First-principles data

With HSE06+D3, we obtain for chalcopyrite copper aluminum selenide a calculated least direct gap of 2.48 eV. When it is measured, the band gap is 2.67 eV (chalcopyrite, 298 K).
With DD-r²SCANH with spin-orbit coupling, we obtain for CsCu2I3 [Cmcm] (on the r2SCAN+rVV10 structure) a calculated least direct gap of 4.04 eV.
Calculations on EuGeS$_4$Zn [Fddd] with r²SCAN0 yield a calculated band gap of 2.16 eV. In the lab, EuGeS4Zn (orthorhombic, Fdd2) shows a band gap of 2.26 eV (single crystal).
With optB86b-vdW, we obtain for beryllium hexaaluminate [P2$_1$/c] a volume of 8.8 Å³/atom.
Calculations on HoIr [Pm$\bar{3}$m] with DFT-PBEsol (remark: 4f moments left out) yield a magnetic moment of 0.00 μB/atom.
With OFR2, we obtain for rutile manganous fluoride a formation energy of -2.37 eV/atom. Experimentally, it has a formation enthalpy of -803 kJ/mol (298 K).
Calculations on huanzalaite (magnesium wolframate) with BEEF-vdW, under hydrostatic pressure yield a bulk modulus of 129 GPa. Experimentally, it has a bulk modulus of 160 GPa (wolframite, powder, high-pressure x-ray diffraction).
With r²SCAN0, we obtain for antifluorite dilithium telluride a calculated band gap of 4.10 eV.
With vdW-DF2, we obtain for AsISe [P2$_1$/c] a calculated least direct gap of 1.37 eV.
With DD-r²SCANH with spin-orbit coupling, we obtain for M'-type yttrium orthotantalate (r2SCAN-optimized structure) a calculated least direct gap of 7.06 eV. When YTaO4 (C2/c) is measured, the optical gap is 5.0 eV (single crystal, absorption edge from Tauc plots of polarized transmittance).
Calculations on KI [Fm-3m] with DFT (LDA) yield a TO phonon at Γ of 115 cm⁻¹. When it is measured, the zone-centre TO phonon is 102 cm⁻¹ (NaCl type).
With RPBE, we obtain for rock-salt lanthanum monoselenide a volume of 29.2 Å³/atom. In the lab, it shows a volume of 27.65 Å³/atom (diffraction).
Calculations on Ca2Ta2O7 [C2] with revPBE yield a volume of 13.5 Å³/atom. In the lab, Ca2Ta2O7 (Fd-3m) shows a volume of 12.67 Å³/atom (diffraction).
With G0W0@HSE06, we obtain for LiH [Fm-3m] (on the r2SCAN structure) a calculated least direct gap of 5.57 eV.
With HSEsol, we obtain for xenotime thulium(III) phosphate a volume of 11.2 Å³/atom. When it is measured, the volume is 11.62 Å³/atom (diffraction).
Calculations on C15 Cr$_2$Zr with DFT (LDA) yield a formation energy of -0.03 eV/atom.